Q: What does DFT-r2SCAN give for Pa2O4Se in R-3m, #166?
A: The density is 10.06 g/cm³ and the cohesive energy is 7.22 eV/atom.

Q: What does DFT-r2SCAN give for PbHgF8 in C2/m, #12?
A: The volume is 17.9 Å³ per atom.

Task: estimate the DFT-r2SCAN result for La2CAs in I-42d.
Answer: energy of formation -1.04 eV per atom

Task: estimate the DFT-PBEsol result for Sr2EuTaO6 in R-3, #148.
Answer: energy to lift an f electron into the empty bands, in the Hubbard-I limit 7.4 eV

Task: estimate the r2SCAN+U+rVV10 result for Rb2MnCl5 in Cmcm, #63 (remark: the magnetic order is undecided).
Answer: net moment 0.50 μB per atom

Task: estimate the DD-r2SCANH with spin-orbit coupling result for KCu3S2 in C2/m, #12.
Answer: theoretical band gap 1.69 eV
As measured, it has a band gap of 1.46 eV (powder, UV-vis absorption).

Task: estimate the PBE0 result for BaHfF6 in Cmme.
Answer: energy of formation -4.05 eV per atom

Q: What does DFT-r2SCAN give for Cs2CuF4 in I4/mmm, #139?
A: The density is 5.08 g/cm³, the energy above competing phases is 29 meV/atom and the cohesive energy is 3.77 eV/atom.